Simulation summary

In3GaP4 (P1); HSE06@PBE; computed band gap 1.17 eV [experiment: In0.75Ga0.25P (P63mc): band gap 1.6 eV (nanostructure, 10 K, photoluminescence assigned to band-to-band emission)]
TiHfO₄ (C2/m), (1 0 0) slab, 15.0 Å thick; MACE-MPA-0 (machine-learned potential); surface energy 1.09 J/m²
SnSiC2 (P3m1), neutral C vacancy (site 1 of 6), 36-atom cell; PBEsol (remark: doubtful: the moment doesn't fit the electron count, so bands are partly filled on this k-mesh); net spin moment of the cell 1.631 μB; largest spin moment on one atom 0.158 μB
Ga₂AsSb (P3m1), (112̄0) slab, 10.6 Å thick; PBEsol; ionization potential 4.85 eV
w-BN (P6₃mc), neutral nitrogen vacancy (V(N)), 48-site supercell; LDA; computed widest gap near the Fermi level 3.754 eV; computed gap between filled and empty levels 0.083 eV [experiment: undoped BN (phase not stated): band gap 6.0 eV (indirect)]
Hf2Mo2CN (Cmmm), (100) surface, 13.9 Å film; PBE (remark: doubtful: it includes the strain energy of another functional's geometry); surface energy 2.13 J/m²
Lu (P6₃/mmc), (0001) slab, 13.7 Å thick; PET-OMat-S (machine-learned potential); surface energy 0.87 J/m²
MoZrSe₂Te₂ (Pm); rev-vdW-DF2; volume 24.6 Å³ per atom
Pb4S2SeTe (R3m), (11-20) surface, 6.6 Å film; PBE; electron affinity 3.89 eV
Zn2SSe (P-4m2), neutral Zn interstitial, 32-atom cell; B3LYP; computed widest gap near the Fermi level 1.472 eV; computed gap between filled and empty levels 0.883 eV
CrCl₃, two-dimensional (2D) nanosheet; HSEsol; electron affinity 4.27 eV
C₂Si (P3m1); r2SCAN; lattice constant a 2.930 Å; lattice constant c 7.176 Å